Simulation summary

Compound, Symmetry, System, Method, Remark, Volume [Å³ per atom], experiment
Mn₂EuSb₂, "P-3m1, No. 164", -, r²SCAN, not the ground state; doubtful, 27.9, -
Cu₈Ru, "I4/mmm, No. 139", -, PET-MAD-S 1.6 (machine-learned potential), -, 11.8, -
cubic Hf3N4, I-43d, -, PET-OMAD-S (machine-learned potential), -, 10.5, volume 10.75 Å³/atom (diffraction)
H₂HgF₄, "C2/m, No. 12", -, r2SCAN+D3(BJ), -, 11.4, -
Ga₂InAg₃O₆, "C2/m, No. 12", -, DFT-LDA, -, 12.4, -
BiZnBaF, "P4/nmm, No. 129", -, GGA-PBEsol, -, 24.2, -
TaCuIrAl, Pmmm, -, GGA-PBEsol, -, 14.6, -
AlAgPtRu, "F-43m, No. 216", -, BLYP, -, 16.1, -
Ag₂RhNb, "P4/mmm, No. 123", -, DFT-LDA, -, 15.6, -
Cr₂V₃, "Fmmm, No. 69", -, HSE, doubtful: it relaxed to a cell whose proportions differ from the given one's by over 8%, 12.2, -
La2YFe3Si6, C2/m, -, r2SCAN+rVV10, -, 17.4, -
CsK2AsO4, I-42m, at 2.5 GPa, MACE-MPA-0 (machine-learned potential), -, 19.9, -
Cd2ZnTe3, Cmc21, -, Stillinger-Weber (force field), -, 32.0, -
Ca₂RbCsP₂, "P4mm, No. 99", -, MS0, -, 34.4, -
FeCo3Ni2Zn2N2, Fmmm, -, GGA-PBEsol, -, 10.1, -
Au₃Si, "P6₃/mmc, No. 194", -, r²SCAN, -, 17.4, -
TlHg₂LiSe₄, "I-42m, No. 121", -, GGA-PBEsol, -, 27.8, -
Al₂Cu, "Cmcm, No. 63", -, r²SCAN, -, 14.2, Al2Cu (I4/mcm): volume 14.96 Å³/atom (diffraction)
AlAgS₂, "P6₃/mmc, No. 194", -, GGA-PBEsol, -, 19.3, AlAgS2 (P3m1): volume 18.14 Å³/atom (diffraction)
CuAl2-type Ta2Ni, I4/mcm, -, MS-PBEl, -, 15.3, volume 15.69 Å³/atom (diffraction)
CaHfNb2B8, Immm, -, r²SCAN, -, 9.9, -
Mo₂LaSi₂C, "P4/mmm, No. 123", -, HSE, -, 16.1, -
YInI4, C2/m, -, r2SCAN+rVV10, -, 42.6, -
Ni₈Re, "I4/mmm, No. 139", -, r²SCAN, -, 10.8, -